Within PET-OMat-S (machine-learned potential), Al3NbC4 (Cmmm) is found to have a lowest zone-centre optic mode frequency (negative when imaginary) of 136.1 cm⁻¹.
Within PBE, NiAs-type MnSe (P6$_{3}$/mmc, No. 194) is found to have a lowest zone-centre optic mode frequency (negative when imaginary) of 81.00 cm⁻¹.
Within GFN1-xTB (tight binding), CuPt-ordered InP$_{0.5}$As$_{0.5}$ (R3m, No. 160) (under biaxial strain of -1% in the (0001) plane) is found to have a lowest zone-centre optic mode frequency (negative when imaginary) of 27.25 cm⁻¹.
Within MACE-MPA-0 (machine-learned potential), CoPd$_{2}$Ni (Cm, No. 8) is found to have a lowest zone-centre optic mode frequency (negative when imaginary) of 101.0 cm⁻¹.
Within SevenNet-0 (machine-learned potential), B1 InN (under biaxial strain of -0.75% in the (001) plane) is found to have a lowest zone-centre optic mode frequency (negative when imaginary) of 218.9 cm⁻¹.
Ag3HBr2 (P-3m1) was studied in PBE, where its lowest zone-centre optic mode frequency (negative when imaginary) equals -611.9 cm⁻¹.
ScPb$_{2}$BiO$_{6}$ (Fm$\bar{3}$m, No. 225) was studied in SevenNet-0 (machine-learned potential), where its lowest zone-centre optic mode frequency (negative when imaginary) equals -190.8 cm⁻¹.
Within MACE-MPA-0 (machine-learned potential), SrCaNb$_{2}$O$_{6}$ (P4/mmm, No. 123) is found to have a lowest zone-centre optic mode frequency (negative when imaginary) of -157.7 cm⁻¹.
Within SevenNet-l3i5 (machine-learned potential), beta-LiAl ((001) in-plane biaxial strain of +1.5%, no out-of-plane cell relaxation) is found to have a lowest zone-centre optic mode frequency (negative when imaginary) of 217.7 cm⁻¹.
wurtzite Si$_{0.5}$Ge$_{0.5}$ (P6$_{3}$mc, No. 186) was studied in optB88-vdW, where its lowest zone-centre optic mode frequency (negative when imaginary) equals 67.62 cm⁻¹.
KSrLaTeO$_{6}$ (F$\bar{4}$3m, No. 216) was studied in SevenNet-0 (machine-learned potential), where its lowest zone-centre optic mode frequency (negative when imaginary) equals -262.8 cm⁻¹.
hcp Ag (P6$_{3}$/mmc, No. 194) was studied in RPBE, where its lowest zone-centre optic mode frequency (negative when imaginary) equals 62.58 cm⁻¹.
W2MoSi6 (C2/m) (+0.5% biaxial strain in the (010) plane) was studied in PBEsol, where its lowest zone-centre optic mode frequency (negative when imaginary) equals 128.2 cm⁻¹.
Within MACE-MPA-0 (machine-learned potential), Li$_{6}$FePb$_{2}$ (P$\bar{6}$2m, No. 189) is found to have a lowest zone-centre optic mode frequency (negative when imaginary) of -30.57 cm⁻¹.
half-Heusler TiPtGe (F-43m) was studied in PBE, where its lowest zone-centre optic mode frequency (negative when imaginary) equals 189.7 cm⁻¹, its average electronic part of the relative permittivity equals 19.88, its n$_{avg}$ (long-wavelength limit, mean over directions) equals 4.459 and its Δn (n$_{e}$ − n$_{o}$) equals 0.000.
Within MACE-MPA-0 (machine-learned potential), Ba2SnRuO6 (C2/m) is found to have a lowest zone-centre optic mode frequency (negative when imaginary) of 70.86 cm⁻¹.
ordered Sn$_{0.5}$Ge$_{0.5}$O$_{2}$ (Cmmm, No. 65) (+1% uniaxial strain parallel to [100]) was studied in AM05, where its lowest zone-centre optic mode frequency (negative when imaginary) equals 65.25 cm⁻¹.
Within SevenNet-l3i5 (machine-learned potential), PtCuAl4 (P4/mmm) is found to have a lowest zone-centre optic mode frequency (negative when imaginary) of -67.22 cm⁻¹.
HfGeO$_{4}$ (Cmmm, No. 65) was studied in PBEsol, where its lowest zone-centre optic mode frequency (negative when imaginary) equals 132.1 cm⁻¹, its average electronic part of the relative permittivity equals 4.688 and its n$_{avg}$ (long-wavelength limit, mean over directions) equals 2.165.
ThBiSe (P4/nmm, No. 129) (lattice fixed to that of ThSbSe) was studied in PBEsol, where its lowest zone-centre optic mode frequency (negative when imaginary) equals 54.93 cm⁻¹.
Within non-SCC DFTB (tight binding), SiO2 (I41/amd) (-0.8% uniaxial strain along [100]) is found to have a lowest zone-centre optic mode frequency (negative when imaginary) of 383.9 cm⁻¹.
Within MACE-MPA-0 (machine-learned potential), Pb2TeS (P4/mmm) is found to have a lowest zone-centre optic mode frequency (negative when imaginary) of -91.77 cm⁻¹.
InAlP2 (P-4m2) (-1% uniaxial strain along [110]) was studied in GFN1-xTB (tight binding), where its lowest zone-centre optic mode frequency (negative when imaginary) equals 66.32 cm⁻¹.
Within PBE, LiF (+0.5% uniaxial strain parallel to [001]) is found to have a lowest zone-centre optic mode frequency (negative when imaginary) of 264.1 cm⁻¹, an average electronic part of the relative permittivity of 2.049, a n$_{avg}$ (long-wavelength limit, mean over directions) of 1.432 and a Δn (n$_{e}$ − n$_{o}$) of 0.001. In experiments on unstrained LiF (Fm-3m), the refractive index is 1.445 (single crystal, at 193.5 nm). In experiments on unstrained LiF (cubic, Fm-3m), the electronic permittivity is 1.9.
In3AsSb2 (I-4m2) was studied in PBEsol, where its lowest zone-centre optic mode frequency (negative when imaginary) equals 35.16 cm⁻¹.
Within RPBE, Co2CrSi (Fm-3m) is found to have a lowest zone-centre optic mode frequency (negative when imaginary) of 233.4 cm⁻¹.
Within r²SCAN, ordered CdSe$_{0.25}$Te$_{0.75}$ (Pm, No. 6) is found to have a lowest zone-centre optic mode frequency (negative when imaginary) of 28.42 cm⁻¹.
BiTeBr (P6$_{3}$mc, No. 186) was studied in PET-MAD-S 1.6+D3(BJ) (machine-learned potential), where its lowest zone-centre optic mode frequency (negative when imaginary) equals 19.69 cm⁻¹.
Li$_{2}$O (Fm$\bar{3}$m, No. 225) (under biaxial strain of +1% in the (111) plane) was studied in PET-MAD-S 1.6 (machine-learned potential), where its lowest zone-centre optic mode frequency (negative when imaginary) equals 443.4 cm⁻¹.
Within LDA, InGaSeTe (R3m, No. 160) is found to have a lowest zone-centre optic mode frequency (negative when imaginary) of 41.72 cm⁻¹.
α-quartz GeO$_{2}$ was studied in PBEsol, where its lowest zone-centre optic mode frequency (negative when imaginary) equals 120.3 cm⁻¹, its average electronic part of the relative permittivity equals 3.176, its n$_{avg}$ (long-wavelength limit, mean over directions) equals 1.782 and its Δn (n$_{e}$ − n$_{o}$) equals 0.033. As measured, it has a refractive index of 1.735 (quartz) and a size of the birefringence of 0.04 (hexagonal). As measured, GeO2 (P42/mnm) has an electronic permittivity of 4.4 (along c).
Na$_{2}$CuInP$_{2}$ (P$\bar{4}$m2, No. 115) was studied in PBE, where its lowest zone-centre optic mode frequency (negative when imaginary) equals 44.66 cm⁻¹.